formula & symmetry & system & method & remark & result & measured \\
\hline
Ag$_{9}$In$_{2}$Bi & P2/m & - & PBEsol & - & density 10.60 g/cm³; mean NN distance 2.907 Å; lattice parameter a 5.941 Å; b lattice parameter 4.156 Å; cell parameter along the c axis 9.395 Å; conventional-cell β 107.9 degrees & - \\
Hf$_{4}$AuMgAl$_{6}$ & C2/m & - & PBEsol & - & electronic density of states near the Fermi level (within about 0.4 eV) 0.571 states/eV per atom & - \\
Ag$_{2}$SO$_{4}$ & Fddd & using the Na$_{2}$SO$_{4}$ cell parameters & PBE & doubtful & hole effective mass m$_{h}$* harmonically averaged over directions 2.095 m_0 & - \\
Na2La2Sn3O10 & I4/mmm & - & PBEsol & - & ΔH$_{f}$ -2.18 eV per atom & - \\
TiTa & Cmmm & on the lattice of TiW & LDA & - & mean NN distance 2.675 Å; average nearest-neighbor distance at the 8-coordinate Ta site 2.708 Å & - \\
GeSi3O8 & C2 & - & LAK & doubtful: it includes the strain energy of another functional's geometry & ΔH$_{f}$ -2.75 eV per atom & - \\
B20 CoSi & P213 & - & MACE-MPA-0 (machine-learned potential) & - & volume 10.7 Å³ per atom & - \\
BaAu$_{5}$ & P6/mmm & - & PBEsol & - & volume 21.5 Å³ per atom & volume = 21.23 Å³/atom (diffraction) \\